First-principles data

MgH4ZnO4 (P2/m), +1.2% biaxial strain in the (100) plane
functional: PBE+D3(BJ)
calculated minimum direct band gap: 3.143 eV

Pt3Cu4Al5 (Cmm2)
functional: SevenNet-0 (machine-learned potential)
remark: doubtful: it relaxed to a cell whose proportions differ from the given one's by over 8%; without LO-TO splitting
highest phonon wavenumber at q = 0 (without LO–TO splitting): 416 1/cm

MnPdPtNi (Pmmm)
functional: DFT (PBE)
net spin moment: 1.2 μB per atom

LiInO2 (I41/amd), at 10 GPa
functional: DFT (PBEsol)
remark: without LO-TO splitting
highest phonon wavenumber at q = 0 (without LO–TO splitting): 581 1/cm

Fe2PtPd3Ni2 (Amm2)
functional: EAM (force field)
Voigt–Reuss–Hill shear modulus: 52.19 GPa
Young's modulus E in the Hill approximation: 141.6 GPa
Poisson's ratio from the Hill-averaged bulk and shear moduli: 0.356
polycrystalline P-wave velocity: 4.453 km/s
speed of sound (shear waves, polycrystal): 2.103 km/s
θ_D from the mean sound velocity: 299.1 K

CoMoS2Se2, ultrathin sheet, +3% uniaxial strain in its plane, at right angles to a shortest lattice vector, other dimensions held
functional: DFT (PBE)
net spin moment: 0.2 μB per atom

MnTiO3 (R3c)
functional: mBJ
maximum local spin moment: 4.441 Bohr magnetons
measured: ordered moment 3.9 μB (for Mn, 2 K, neutron diffraction)

B2 TiCu (Pm-3m), started as P4/mmm
functional: DFT (PBE)
remark: doubtful: the cells may be in different spin or electronic states, so their differences needn't come from the stated change
density of states within about 0.2 eV of the Fermi energy: 0.720 states/eV per atom
mean Fermi velocity ⟨v_F⟩: 3.239 10⁵ m/s

Pt3PdGeSi3 (Pm), +2% uniaxial strain along [010]
functional: DFT (PBEsol)
calculated bandgap energy: 0.0 eV

Na2HgO2 (I4/mmm), +1.6% biaxial strain in the (001) plane
functional: DFT (PBE)
ΔE vs. the undeformed cell: 1.556 meV/atom
average in-plane normal stress (+ tensile, − compressive): 1.129 GPa

MoSnS4, ultrathin sheet
functional: HSE06 hybrid DFT
calculated bandgap energy: 0.0 eV

Zr2VRu3Si3 (Amm2)
functional: PET-OMat-S (machine-learned potential)
bulk modulus K: 187 GPa

CdZnS2 (R3m)
functional: PET-OMat-S (machine-learned potential)
remark: without LO-TO splitting
highest phonon wavenumber at q = 0 (without LO–TO splitting): 309 1/cm

Ni6GeO8 (P63mc)
functional: PBE+U
lattice constant a: 7.022 angstrom
lattice parameter c: 11.25 angstrom

α-Sn
functional: DFT (PBE)
cell volume per atom: 37 A^3/atom
measured: volume 34.19 Å³/atom (diffraction)

Sn2Ge5Se7 (C2/m)
functional: SevenNet-l3i5 (machine-learned potential)
Voigt–Reuss–Hill shear modulus: 28.73 GPa
Young's modulus E in the Hill approximation: 73.12 GPa

In2PAs (P-4m2)
functional: DFT (PBE)
lowest zone-centre optic mode frequency (negative when imaginary): 57.60 1/cm

GeSe, ultrathin sheet
functional: PW91
electron affinity: 3.5 eV

CdZnO2 (P3m1)
functional: DFT (PBEsol)
lowest zone-centre optic mode frequency (negative when imaginary): 63.32 1/cm

ZrF4 (P2/c)
functional: GLLB-SC
remark: doubtful
m_h* (harmonic average over directions): 1.408 m0

BiAlO3 (R3m), -2% biaxial strain in the (0001) plane
functional: DFT (PBE)
out-of-plane strain ε_⊥ for the (0001) orientation: 0.510 %

ReRu (Pm-3m)
functional: DFT (PBEsol)
net spin moment: 0.2 μB per atom

BaMgTi2O6 (R3m)
functional: SevenNet-l3i5+D3(BJ) (machine-learned potential)
cell volume per atom: 13 A^3/atom

ferberite (FeWO4), +0.8% uniaxial strain along [001]
functional: DFT (PBE)
density of states within about 0.4 eV of the Fermi energy: 0.459 states/eV per atom
spin polarization near E_F: -99.84 %
maximum local spin moment: 3.574 Bohr magnetons
ΔE vs. the undeformed cell: 0.403 meV/atom
σ_uniaxial (tensile > 0): 1.606 GPa
measured: FeWO4 (P2/c): ordered moment 4.75 μB (for Fe, at 30 K, by neutron diffraction, on a powder)